Simulation summary

| compound | symmetry | system | experiment | method | remark | result |
|---|---|---|---|---|---|---|
| tetragonal Zn₂SnGeP₄ | I-4 | - | - | HSE06 | - | calculated widest DOS gap near the Fermi level E_F 1.913 eV; calculated energy of the lowest unoccupied state relative to the highest occupied state 1.913 eV |
| cubic Ca₂Ta₂O₇ | Fd-3m | Se_O (next to 2 Ta), 1-in-28 replacement | - | LDA | - | calculated widest DOS gap near the Fermi level E_F 1.706 eV; calculated energy of the lowest unoccupied state relative to the highest occupied state 1.706 eV |
| Sc2GaAlN4 | P2/m | Pb substituting for Al, 1 in 4 | - | PBEsol | - | calculated widest DOS gap near the Fermi level E_F 1.342 eV; calculated energy of the lowest unoccupied state relative to the highest occupied state 0.000 eV |
| thortveitite-type Sc₂Si₂O₇ | - | Pd_Sc, doped with 25% palladium | - | DSH | doubtful | calculated widest DOS gap near the Fermi level E_F 4.008 eV |
| MgFeF4 | C2/c | Cl substituting for F (next to 1 Fe and 2 Mg), 1 in 16 | - | r2SCAN | - | calculated widest DOS gap near the Fermi level E_F 1.567 eV; calculated energy of the lowest unoccupied state relative to the highest occupied state 1.004 eV |
| monoclinic In₂Ga₄PAs₅ | Cm | Sn_In (next to 2 As and 2 P), 1-in-6 replacement | - | HSE06 | - | calculated widest DOS gap near the Fermi level E_F 0.717 eV; calculated energy of the lowest unoccupied state relative to the highest occupied state 0.000 eV |
| orthorhombic CdZnSeTe | I2₁2₁2₁ | neutral Te_Zn, calculated in a cell of 32 atoms | - | HISS | - | calculated widest DOS gap near the Fermi level E_F 1.577 eV; calculated energy of the lowest unoccupied state relative to the highest occupied state 1.577 eV |
| rutile NiF₂ | P4₂/mnm | Cu_Ni, 1-in-8 replacement | undoped NiF2 (P42/mnm): band gap = 9.0 eV | N12 | - | calculated widest DOS gap near the Fermi level E_F 0.692 eV; calculated energy of the lowest unoccupied state relative to the highest occupied state 0.000 eV |
| monoclinic MgCuInTe₃ | Cm | Cd_In, 1-in-6 replacement | - | LDA | - | calculated widest DOS gap near the Fermi level E_F 0.574 eV; calculated energy of the lowest unoccupied state relative to the highest occupied state 0.000 eV |
| SnGeSe2 | P3m1 | - | - | mTASK | - | calculated widest DOS gap near the Fermi level E_F 0.593 eV; calculated energy of the lowest unoccupied state relative to the highest occupied state 0.593 eV |
| InSbS | C2/m | - | - | OFR2 | - | calculated widest DOS gap near the Fermi level E_F 1.004 eV; calculated energy of the lowest unoccupied state relative to the highest occupied state 1.004 eV |
| MgPt3O6 | Cmmm | Ca substituting for Mg, 1 in 6 | - | HSE06 | - | calculated widest DOS gap near the Fermi level E_F 1.255 eV; calculated energy of the lowest unoccupied state relative to the highest occupied state 1.255 eV |
| Mg3Zn3S2Te4 | P1 | Cu substituting for Mg (next to 2 S and 2 Te), 1 in 9 | - | HSE06 | - | calculated widest DOS gap near the Fermi level E_F 1.489 eV; calculated energy of the lowest unoccupied state relative to the highest occupied state 0.636 eV; total spin magnetic moment of the cell 1 μ_B; largest atomic spin magnetic moment 0.207 μ_B |
| Sc4HfTiO10 | Cm | Cd substituting for Sc (site 1 of 4), 1 in 12 | - | PBEsol | - | calculated widest DOS gap near the Fermi level E_F 3.067 eV; calculated energy of the lowest unoccupied state relative to the highest occupied state 0.000 eV |
| orthorhombic BaPdS₂ | Cmcm | - | - | TASK | - | calculated widest DOS gap near the Fermi level E_F 0.507 eV; calculated energy of the lowest unoccupied state relative to the highest occupied state 0.507 eV |
| orthorhombic AgCNS | Pnnm | Ge_N, 1-in-8 replacement | AgCNS (C2/c): band gap = 3.4 eV (powder, nanostructure, diffuse reflectance) | DD-RSH-CAM | doubtful | calculated widest DOS gap near the Fermi level E_F 2.326 eV |